Compound, Space group, Case, Theory, Remark, Result, measured
alpha-LiNbWO6, -, -, DFT-LDA, doubtful, conduction-band effective mass 0.83 m_e, -
Ag2ZnGeSe4, Pmn21, -, GW (G0W0@r2SCAN), -, calculated direct band gap 0.922 eV, -
Y2ScAlN4, Pmmm, -, r2SCAN+rVV10, -, calculated band gap 0.80 eV, -
MgCd2Sc6Al3, "C2/m, monoclinic", on the lattice of MgCd2Sc6In3, DFT (PBEsol), -, incompressibility 57 GPa, -
MgV5O12, C2, "+2% uniaxial strain along [100], other dimensions held", r2SCAN+rVV10, -, magnetic moment per atom 0.17 Bohr magnetons per atom, -
Al5NAs2Sb2, "Cm, monoclinic", at 0.5 GPa, SevenNet-l3i5 (machine-learned potential), -, mean atomic volume 23.3 Å^3/atom, -
Ti3TaCo4Si4, "Pmm2, orthorhombic", -, HISS, -, calculated band gap 0.00 eV, -
Sn3Si3P8, "Pm, monoclinic", -, r2SCAN meta-GGA, -, mean atomic volume 23.6 Å^3/atom, -
AgCo4Ni3, P3m1, -, HSE06 hybrid DFT, doubtful: the cell isn't fully relaxed, magnetic moment per atom 1.36 Bohr magnetons per atom, -
tantalum(IV) selenide, "R-3m, rhombohedral", +1.6% uniaxial strain along [1-100], r2SCAN+D3(BJ), -, cell parameter along the c axis 19.17 Å; crystal density 8.282 g cm⁻³; average nearest-neighbor distance ⟨dNN⟩ 2.593 Å; shortest center-to-vertex distance in the Ta coordination polyhedron 2.593 Å; maximum first-shell bond length around tantalum 2.601 Å; average Poisson strain -0.276 %, "unstrained TaSe2 (3R, R-3m): a = 3.428, c = 19.1 Å (phase reported at Ta excess x 0.03-0.25); unstrained TaSe2 (CdCl2 type, R-3m): density 8.593 g/cm³ (powder, X-ray density)"
Cu3Co4Ru, "Cm, monoclinic", -, HSE06 hybrid DFT, doubtful: it includes the strain energy of another functional's geometry, formation energy per atom 0.09 eV/atom, -
stannite CZGSe, -, at 2 GPa, HSEsol, -, calculated direct band gap 0.845 eV, "Cu2ZnGeSe4 (I-4) at ambient pressure: band gap 1.38 eV (powder, diffuse reflectance)"
MoIrNi, "P21/m, monoclinic", "-1.5% biaxial strain in the (001) plane, other dimensions held", r2SCAN meta-GGA, doubtful, energy relative to the unstrained structure 12.54 meV/atom, -
InGaAl2O6, Cm, -, r2SCAN+D3(BJ), -, conduction-band effective mass 0.31 m_e, -
SnGeSe4, "P-42c, tetragonal", -, SevenNet-l3i5 (machine-learned potential), -, mean atomic volume 31.4 Å^3/atom, -
Ga2SeS, Cm, -3% uniaxial strain along [100], rev-vdW-DF2, doubtful: it relaxed to a cell whose proportions differ from the given one's by over 8%, mean atomic volume 23.7 Å^3/atom, -
Zr4NiGaN2, P-6m2, -, r2SCAN meta-GGA, -, formation energy per atom -1.15 eV/atom, -
Mg2Hf2Sc, "I4/mmm, tetragonal", -, PET-OMat-S (machine-learned potential), -, mean atomic volume 22.4 Å^3/atom, -
Ba4NiSbO8, Cmmm, -, BLYP, -, max. atomic spin moment ms 0.852 μB, -
Cu2InAlSSe3, P1, -, PET-OMAD-S (machine-learned potential), -, incompressibility 68 GPa, -
IrCoIn2, "P4/mmm, tetragonal", -, DFT (PBEsol), -, "near-Fermi-level density of states (DOS, window half-width ≈ 0.2 eV) 0.388 states/eV per atom; mean magnitude of the group velocity on the Fermi surface 4.835 10⁵ m/s; near-EF spin polarization 16.36 %; max. atomic spin moment ms 0.620 μB", -
Co2NiCuAl4, "Pmm2, orthorhombic", -, MACE-MPA-0 (machine-learned potential), -, incompressibility 170 GPa, -
BeCu2SiTeSe3, "Pm, monoclinic", -, DFT (PBEsol), -, mean atomic volume 20.9 Å^3/atom, -
Ir7Ge2Si2, "P3m1, trigonal", -, vdW-DF-C09, doubtful: it includes the strain energy of another functional's geometry, formation energy per atom -0.06 eV/atom, -